Calculated properties

When Ba<sub>4</sub>CdO<sub>5</sub> (I4/m) (using the Ba<sub>4</sub>SrO<sub>5</sub> cell parameters) is calculated with HSE06, the calculated band gap is 3.27 eV.
When Ca<sub>2</sub>Al<sub>2</sub>S<sub>2</sub>Se<sub>3</sub> (P-3m1) is calculated with r2SCAN+D3(BJ), the hole effective mass m<sub>h</sub>* harmonically averaged over directions is 0.680 m₀.
When Pt<sub>2</sub>CuZn (Fm-3m) is calculated with PET-OMAD-S (machine-learned potential), the Voigt–Reuss–Hill shear modulus is 36.99 GPa, the E<sub>Hill</sub> is 104.3 GPa, the E − E(I4/mmm) is 15.58 meV per atom, the ν<sub>H</sub> is 0.409, the polycrystalline longitudinal elastic wave velocity v<sub>l</sub> is 3.889 km/s and the polycrystalline shear wave velocity is 1.522 km/s.
We ran MS2 on alpha-Al<sub>4</sub>SiC<sub>4</sub> (-2% equibiaxial strain in (0001)) and found that its calculated band gap is 1.26 eV. Experimentally, unstrained Al4SiC4 (hexagonal, P63mc) has a band gap of 2.4 eV (single crystal, UV-Vis-NIR transmittance).
When Co<sub>3</sub>Cu<sub>2</sub> (R-3m) is calculated with EAM (force field) (remark: without LO-TO splitting), the highest-frequency Γ mode without LO–TO splitting is 297 cm⁻¹.
We ran PBEsol on Cs<sub>4</sub>TiVF<sub>10</sub> (C2/m) and found that its calculated band gap is 0.00 eV.
When Au<sub>2</sub>SnSb (Imma) is calculated with r²SCAN, the volume per atom is 23.1 A^3/atom.
When AsAt<sub>3</sub> (R-3) is calculated with rev-vdW-DF2, the volume per atom is 39.4 A^3/atom.
We ran r²SCAN on Co<sub>6</sub>NiTa<sub>2</sub>V<sub>2</sub> (P3m1) (-1.5% equibiaxial strain in (0001)) and found that its N(E) within ~0.4 eV of E<sub>F</sub> is 0.814 states/eV per atom, its elastic strain energy is 8.547 meV per atom and its half-trace of the in-plane stress tensor (compression negative) is -7.610 GPa.
When Lu<sub>4</sub>Co<sub>2</sub>NiZn (R-3m) is calculated with HSE06, the formation enthalpy is -0.15 eV per atom.
When Ta<sub>4</sub>Ru<sub>5</sub> (I4/mmm) is calculated with optB86b-vdW, the calculated band gap is 0.00 eV.
We ran PBEsol on Ba<sub>4</sub>N<sub>2</sub>S (Fd-3m) and found that its calculated lowest direct bandgap is 0.688 eV.
We ran SevenNet-l3i5 (machine-learned potential) on Zr4AlSiC2 (P-6m2) and found that its formation enthalpy is -0.75 eV per atom.
We ran HSE06 on Ti<sub>6</sub>PtIn (Pm-3) (at 1.5 GPa) and found that its volume per atom is 16.5 A^3/atom.
When Sn<sub>3</sub>VSe<sub>3</sub>Te<sub>5</sub> (P3m1) (using the Mo<sub>3</sub>VSe<sub>3</sub>Te<sub>5</sub> cell parameters) is calculated with r2SCAN+rVV10, the mean nearest-neighbor separation is 2.801 angstrom and the avg. NN distance at the Sn site (6 neighbors) is 2.943 angstrom.
When InCr4NiSe8 (F-43m) (+2.25% uniaxial strain along [001]) is calculated with PBEsol (remark: doubtful), the N(E) within ~0.4 eV of E<sub>F</sub> is 0.411 states/eV per atom, the spin polarization ratio near the Fermi energy is 68.58 %, the maximum site-projected spin moment is 2.849 Bohr magnetons, the elastic strain energy is 2.075 meV per atom and the σ<sub>uniaxial</sub> (tensile > 0) is 1.493 GPa.